[DFT (r2SCAN)] CsIOF4 (space group Pnma): atomic volume = 20.5 A^3/atom; vs lab value: volume 20.71 Å³/atom (diffraction)
[r²SCAN+rVV10] Bi2In4S9 (space group P21/m): density = 5.50 g cm⁻³, energy above the convex hull of competing phases = 4 meV per atom, cohesive energy per atom = 3.56 eV per atom
[DFT (r2SCAN)] orthorhombic InCu₂Sc₆ (space group Immm): shear modulus G = 32 GPa, Young's modulus of elasticity = 83 GPa
[r²SCAN+rVV10] monoclinic SnPt₂K₂ (space group C2/c), (111̄) facet: surface energy per unit area = 0.57 J/m2
[DFT (r2SCAN)] tetragonal ordered PbZr₀.₅Ti₀.₅O₃ (space group I4mm): density = 7.94 g cm⁻³, energy above the convex hull of competing phases = 31 meV per atom, cohesive energy per atom = 5.92 eV per atom
[r²SCAN+rVV10] rhombohedral BiAsTe₃ (space group R3m): magnetic moment = 0.00 μB/atom
[DFT (LDA)] orthorhombic Al₆Mn: magnetic moment = 0.00 μB/atom
[DFT (r2SCAN)] trigonal AgPd₂Ba₆ (space group P3̄1m), (0001) facet: surface energy per unit area = 0.34 J/m2
[HSE06+D3] rhombohedral indium(II) sulfide (space group R3m): atomic volume = 25.4 A^3/atom; vs lab value: InS (Pnnm): volume 23.29 Å³/atom (diffraction)
[DFT (r2SCAN)] cubic Be₄RuMn (space group F4̄3m): compression modulus = 174 GPa
[r²SCAN+rVV10] tetragonal BiAgOS (space group P4/nmm): calculated energy band gap = 0.89 eV; vs lab value: band gap 1.5 eV (tetragonal ZrSiCuAs type, powder, diffuse reflectance UV-Vis)
[DFT (r2SCAN)] Nb3Au2 (space group I4/mmm), (001) surface: workfunction = 4.73 eV
[DFT (r2SCAN)] monoclinic BiLuO₄ (space group P2/c), (010) facet: surface energy per unit area = 1.11 J/m2
[DFT (r2SCAN)] hexagonal Ru₃Co (space group P6₃/mmc), (202̄1) facet: workfunction = 4.95 eV
[r²SCAN+rVV10] tetragonal germanium ditelluride (space group I4̄2d), (001) facet: surface energy per unit area = 0.38 J/m2
[r²SCAN+rVV10] triclinic CoZn₃Hg₈Se₁₂ (space group P1): formation energy per atom = -0.38 eV per atom
[DFT (r2SCAN)] NiZr2S4 (space group Cm), (010) surface, no spin: surface energy per unit area = 0.94 J/m2
[B3LYP] Cu8Si3CS12 (space group P1): calculated energy band gap = 1.77 eV
[r²SCAN, for its lowest face] Hf2TiC3 (space group P-3m1): surface energy = 1.80 J/m2, work function Φ = 4.26 eV
[r²SCAN+rVV10] Li2Si (space group R-3m), (0001) surface: surface energy per unit area = 0.47 J/m2
[r²SCAN+rVV10, against HSE06's band edges] BiCoC3O3 (space group I41/amd), Pb on Bi's site: trap depth of the deepest defect level, relative to the nearest band edge = 0.82 eV, acceptor energy level EA measured from the top of the valence band = 0.82 eV, classical capture barrier height in the configuration coordinate diagram = 0.86 eV, photon energy at the acceptor emission maximum = 1.08 eV
[RPBE] tetragonal Ta₂HfN (space group P4/nmm), (001) facet: RPBE-calculated hydrogen adsorption energy ΔE_H* = 0.17 eV, RPBE-calculated nitrogen adsorption energy ΔE_N* = 0.45 eV, difference in energy of adsorption (H minus N) at the GGA-RPBE level = -0.28 eV
[r²SCAN+rVV10] orthorhombic SnBa₂Te₃ (space group Pnma): formation energy per atom = -1.39 eV per atom
[r²SCANh] rhombohedral Sn₇MnO₁₆ (space group R3̄): density = 7.44 g cm⁻³, energy above the convex hull of competing phases = 133 meV per atom